{"compound": "WSeTe", "system": "neutral Se-on-Te antisite in a sheet, under +1.2% of biaxial strain in its plane, 36-atom cell", "method": "LDA", "remark": "doubtful", "ionisation energy [eV]": 5.81}
{"compound": "Al2SeS", "space_group": "R3m", "system": "free-standing 2D crystal, 4-layer stack", "method": "r²SCAN+D3(BJ)", "remark": "doubtful", "ionisation energy [eV]": 5.88}
{"compound": "Ge2SSe", "space_group": "Cm", "system": "(010) surface, 7.7 Å film", "method": "LDA", "ionisation energy [eV]": 5.28, "measured": "Ge2SSe (alloy, Pnma): ionisation energy 5.6 eV (XPS)"}
{"compound": "(11-20) ZnCdBeSe3 surface", "space_group": "P3m1", "system": "7.9 Å slab", "method": "PBEsol+D3(BJ)", "ionisation energy [eV]": 5.81}
{"compound": "(11-20) In2PSb surface", "space_group": "P3m1", "system": "4.4 Å slab", "method": "PBE", "ionisation energy [eV]": 5.08}
{"compound": "InS", "space_group": "P63/mmc", "system": "sheet, 2 layers", "method": "HSE06@PBE", "ionisation energy [eV]": 6.59}
{"compound": "(11-20) Ge3SSeTe surface", "space_group": "P3m1", "system": "4.0 Å slab", "method": "r2SCAN", "ionisation energy [eV]": 5.04}
{"compound": "BiSbTe3", "space_group": "C2/m", "system": "free-standing 2D crystal, 1 ML", "method": "PBEsol+D3", "ionisation energy [eV]": 5.14}
{"compound": "(11-20) Ga5As4Sb surface", "space_group": "R3m", "system": "4.1 Å slab", "method": "PBEsol", "ionisation energy [eV]": 5.14}
{"compound": "ZnPbO2", "space_group": "P4mm", "system": "free-standing 2D crystal, 2-layer stack", "method": "rVV10", "remark": "doubtful", "ionisation energy [eV]": 4.54}
{"compound": "(11-20) PbSiC2 surface", "space_group": "R3m", "system": "6.8 Å slab", "method": "PBE+D3", "ionisation energy [eV]": 3.60}
{"compound": "GaAlS3", "space_group": "C2/m", "system": "(100) surface, 22.7 Å film", "method": "HSE06@PBE", "ionisation energy [eV]": 6.75}